First-principles data

Compound & Symmetry & Case & experimental value & Theory & Volume [Å³ per atom] \\
\hline
tetragonal NbO$_2$ & I4$_1$/amd, no. 141 & -3% biaxial strain in the (001) plane & unstrained NbO2 (I41/a): volume = 11.71 Å³/atom (diffraction) & PBEsol & 11.0 \\